Crystal; Space group; System; Theory; Remark; Result; measured
Y₃PdAg₂; P4/mmm, #123; -; TPSS; doubtful: it includes the strain energy of another functional's geometry; heat of formation -0.49 eV per atom; -
PbLa2SnO6; R3; -; DFT (PBEsol); -; computed VBM–CBM gap 2.66 eV; -
ZrIrCuIn; F-43m, #216; -; r2SCAN meta-GGA; -; "N(E) within ~0.2 eV of E_F 0.659 states/eV per atom; average Fermi velocity 3.989 10⁵ m/s; intraband plasma frequency ω_p (isotropic average) 4.262 eV; direction-averaged resistivity scaling figure of merit (ρ_0λ) 12.00 10⁻¹⁶ Ω m²"; -
HgPbSe₂; P-4m2, #115; biaxially strained by +2% in the (110) plane; r2SCAN meta-GGA; -; volume 34.6 A^3/atom; -
CsRbLi4BiSb; Pmm2; -; MN15; -; computed lowest direct bandgap 1.816 eV; -
MnAlF₅; Immm, #71; -; DD-r2SCANH; -; maximum atom-resolved spin moment 4.463 μ_B; MnAlF5 (phase not stated): ordered moment 4.05 μB (for Mn, 1.2 K)
Pt₃Li₂; P-3m1, #164; -; r2SCAN meta-GGA; -; "N(E) within ~0.2 eV of E_F 0.318 states/eV per atom; intraband plasma frequency ω_p (isotropic average) 7.560 eV; intraband plasma frequency ω_p (E ∥ ab) 9.233 eV; Drude plasma energy ħω_p along the c axis 0.974 eV; direction-averaged resistivity scaling figure of merit (ρ_0λ) 8.883 10⁻¹⁶ Ω m²; (ρλ)_ab 5.968 10⁻¹⁶ Ω m²"; -
Ba₃Hf₃Sb₅P; Cm, #8; -; optPBE-vdW; -; volume 31.3 A^3/atom; -
In₂AlGaSe₆; P1, #1; -; DFT (PBEsol); without LO-TO splitting; highest optical phonon frequency at Γ 395 cm^-1; -
LiYPtPb; F-43m, #216; -; DFT-LDA; -; hole effective mass m_h* harmonically averaged over directions 0.227 m0; -
K₅AuP₂; R-3m, #166; -; DFT (PBEsol); -; "single-crystal elastic constant C33 56.11 GPa; single-crystal elastic constant C44 4.87 GPa; isotropic Poisson ratio (VRH) 0.318; polycrystalline P-wave velocity 3.262 km/s; v_t (polycrystal) 1.686 km/s; Θ_D (elastic) 182.1 K"; -
Sc₃Se₂S₂; C2/m, #12; (001) biaxial strain, ε_∥ = +3%, ε_⊥ = 0; DFT (PBEsol); -; "N(E) within ~0.2 eV of E_F 0.309 states/eV per atom; E_strained − E_unstrained 18.50 meV per atom; avg. in-plane stress (+ = tension) 4.480 GPa"; -
AgAuAl₂O₄; P-6m2, #187; periodic 1/1 multilayer; PET-OMat-S (machine-learned potential); -; "mean phonon thermal conductivity κ_ph at a temperature of 300 K 31.73 W/m·K; basal-plane (⊥ c) lattice thermal conductivity at T = 300 K 35.54 W/m·K; lattice thermal conductivity in the c direction at 300 K 24.13 W/m·K; average lattice thermal conductivity of the isotopically pure crystal at 300 K 31.93 W/m·K"; -
FeTe (iron monotelluride); P6₃/mmc, #194; -; r2SCAN meta-GGA; -; volume 20.0 A^3/atom; volume 17.67 Å³/atom (diffraction)
Lu₂Se₃ (lutetium sesquiselenide); R-3c, #167; -; r2SCAN meta-GGA; -; volume 27.0 A^3/atom; -
BaSWO₆; P3, #143; -; r2SCAN meta-GGA; -; volume 15.7 A^3/atom; -
Ir₂AgZn₃; Cmmm, #65; -; PET-OMAD-S (machine-learned potential); without LO-TO splitting; highest optical phonon frequency at Γ 231 cm^-1; -
BaPb₂SnTe₄; P2/m, #10; -; r2SCAN meta-GGA; -; volume 36.7 A^3/atom; -
BN; P-6m2; at 4.5 GPa; DFT-LDA; -; computed lowest direct bandgap 4.153 eV; BN (hexagonal (layered), P63/mmc): smallest direct gap 6.42 eV (film, 300 K, photocurrent excitation spectroscopy)
CdRhPdZn; F-43m, #216; -; HSE06 hybrid DFT; -; lowest zone-centre optic mode frequency (negative when imaginary) 150.1 cm^-1; -
Rb₂SeI₄; I4/mmm, #139; -; DFT (PBEsol); -; bulk modulus 9 GPa; -
Sr4PbSe5; I4/m; on the lattice of Sr4PbS5; r2SCAN meta-GGA; -; "lowest zone-centre optic mode frequency (negative when imaginary) 54.82 cm^-1; mean high-frequency relative permittivity 6.315; orientationally averaged refractive index in the long-wavelength limit 2.513; optical anisotropy Δn (n_e − n_o) 0.257"; -
NiAuBi₃; P2₁/m, #11; -; HSE06 hybrid DFT; -; heat of formation -0.04 eV per atom; -
BeAu₂SnS₄; I-4, #82; -; r2SCAN meta-GGA; -; "D_calc 6.475 g/cm^3; average nearest-neighbor distance ⟨d_NN⟩ 2.256 Å; lattice parameter a 5.628 Å; length of lattice vector c 10.53 Å; ⟨d_NN⟩ (Au site, 4-fold coordination) 2.513 Å"; -